crystal & symmetry & system & theory & remark & result & measured \\
\hline
dhcp Al & P63/mmc & - & DFT-PBE & - & density of states within about 0.2 eV of the Fermi energy 0.417 states/eV per atom; Fermi velocity averaged over the Fermi surface 12.60 10⁵ m/s & - \\
Al6N5P & P3m1 & neutral nitrogen vacancy defect (site 5 of 5), 36-site supercell & DFT-PBEsol & - & avg. 1NN radial relaxation around the defect (+ outward, − inward) -0.030 Å; maximum change in position of a host atom 0.134 Å & - \\
HfN (hafnium mononitride) & P63/mmc & - & PET-OMat-S (machine-learned potential) & - & volume per atom 11.7 Å^3/atom & HfN (Fm-3m): volume = 11.53 Å³/atom (diffraction) \\
(001) NaCl-type tin monoselenide surface & - & d_slab = 11.9 Å & DFT-PBEsol & - & E_surf 0.20 J/m² & - \\
(010) orthorhombic magnesium silicon nitride surface & Pna21 & d_slab = 6.5 Å & DFT-HSE06 & - & calculated E_g 3.86 eV & bulk MgSiN2 (Pna21): band gap = 5.6 eV (X-ray emission and absorption) \\
ordered MnCoAl1.5In0.5 & Fmmm & - & PET-OMat-S (machine-learned potential) & - & formation energy -0.17 eV per atom & - \\
Y2SiGeO7 & Cm & - & DFT-PBEsol & - & formation energy -3.02 eV per atom & - \\
CdMg3Se4 & P-43m & - & DFT-PBE & - & average high-frequency dielectric constant 5.208; long-wavelength index of refraction (isotropic average) 2.282; birefringence Δn (n_e − n_o) 0.000 & - \\
pyrolusite (manganese dioxide) & - & (001) surface, d_slab = 7.1 Å & PW91 & not the ground state; doubtful: it includes the strain energy of another functional's geometry & E_surf 1.92 J/m² & - \\
ScHO2 & Cmc21 & nitrogen-on-oxygen substitution (3-fold site), 6.25% N doping & r²SCAN+D3(BJ) & - & total magnetization of the cell 1 Bohr magnetons & - \\
SnHfZn2O6 & R3 & neutral oxygen vacancy defect (3-fold site), 40-site supercell & DFT-PBEsol & - & avg. 1NN radial relaxation around the defect (+ outward, − inward) -0.244 Å; maximum change in position of a host atom 1.064 Å & - \\
Al2MgS2Se2 & R-3m & indium-on-magnesium substitution, at a (0001) biaxial strain of -2.4% (ordered structure's axes), site fraction 1/4 & PBE+D3 & doubtful & total magnetization of the cell 0.378 Bohr magnetons; maximum site-projected spin moment 0.117 Bohr magnetons & - \\
Ta2O5 (tantala) & Cmmm & nitrogen-on-oxygen substitution (site 1 of 3), 20% N doping & DFT-PBEsol & - & cell parameter a 3.855 Å; length of lattice vector b 13.07 Å; length of lattice vector c 3.900 Å; average bond length at the dopant site (2 nearest neighbors) 1.975 Å; lattice volume change on a per-atom basis 1.590 % & - \\
TaHfSe2Te2 & Pm & freestanding sheet, thickness of 2 layers & DFT-PBE & doubtful & electron work function 4.28 eV & - \\
SnGe2N4 & P21/m & - & DFT-PBEsol & - & formation energy 0.01 eV per atom & - \\
In2NS & R-3m & neutral S-on-N antisite, 28-atom cell, from the pure elements & MACE-MPA-0 (machine-learned potential) & - & formation energy E_f -1.15 eV & - \\
(100) Ga3PAsSb surface & Imm2 & d_slab = 10.1 Å & DFT-PBE & - & ionization potential (IP) 4.68 eV & - \\
HgCs2GeCl6 & Amm2 & neutral chlorine vacancy defect (next to 1 Ge and 1 Hg), 30-atom supercell, referenced to the pure elements & PET-OMAD-S (machine-learned potential) & - & formation energy E_f 1.64 eV & - \\
Si4GeC3 & P-43m & P substituting for Ge, 1 in 4 & r²SCAN+D3(BJ) & - & density of states within about 0.4 eV of the Fermi energy 0.041 states/eV per atom & - \\
(100) LaSi2TaO8 surface & I-4m2 & d_slab = 6.9 Å & DFT-PBEsol & - & calculated direct gap E_g,dir 3.344 eV & - \\
MgTiO3 (magnesium metatitanate) & C2/m & - & DFT-PBE & - & wavenumber of the lowest-lying optical phonon at the Brillouin zone centre (negative if imaginary) 37.89 cm^-1; average high-frequency dielectric constant 4.463; long-wavelength index of refraction (isotropic average) 2.113 & MgTiO3 (geikielite (hexagonal), R-3): refractive index = 2.19 (mean index) \\
WMo & P2/m & - & DFT-PBE & - & density of states within about 0.4 eV of the Fermi energy 0.546 states/eV per atom & - \\
GaInAsBi & P3m1 & - & DFT-PBEsol & - & volume per atom 30.5 Å^3/atom & - \\
ordered Mo0.5W0.5S1.5Se0.5 & P3m1 & neutral molybdenum vacancy defect (next to 3 S and 3 Se), 36-atom supercell, referenced to the pure elements & DFT-PBE & doubtful: it includes the strain energy of another functional's geometry & formation energy E_f 5.42 eV & - \\
W4Nb & R-3m & tantalum-on-niobium substitution, 25% Ta doping & rSCAN & - & density of states within about 0.4 eV of the Fermi energy 0.395 states/eV per atom & - \\
Al5Ni2 & I4/mmm & - & DFT-PBEsol & - & cell parameter a 2.819 Å; length of lattice vector c 24.14 Å & - \\
Ga3P3H2 & R3m & freestanding sheet, thickness of 2 layers & PET-OMat-S+D3(BJ) (machine-learned potential) & - & cleavage energy 0.35 J/m² & - \\
MoFeP & Pnma & - & optB88-vdW & - & density of states within about 0.4 eV of the Fermi energy 0.815 states/eV per atom & - \\
(010) Ta2GeTe surface & Imm2 & d_slab = 3.6 Å & DFT-PBE & - & electron work function 4.43 eV & - \\
GaAs (gallium(III) arsenide) & - & neutral antisite gallium on the arsenic sublattice, 54-site supercell & SCAN & doubtful: the moment doesn't fit the electron count, so bands are partly filled on this k-mesh & total magnetization of the cell 1.288 Bohr magnetons; maximum site-projected spin moment 0.135 Bohr magnetons & - \\
ordered Cd0.5Zn0.5Te & P-4m2 & mercury-on-cadmium substitution, substitution level 1/8 & DFT-PBE & - & cell parameter a 4.507 Å; length of lattice vector c 6.443 Å; average bond length at the dopant site (4 nearest neighbors) 2.860 Å; lattice volume change on a per-atom basis 0.161 % & - \\
(100) MnYSi surface & P4/nmm & d_slab = 7.7 Å & DFT-PBEsol & - & average nearest-neighbor distance ⟨d_NN⟩ 2.484 Å; film thickness t from the outermost nuclear positions 5.890 Å; shortest interatomic distance 2.307 Å & - \\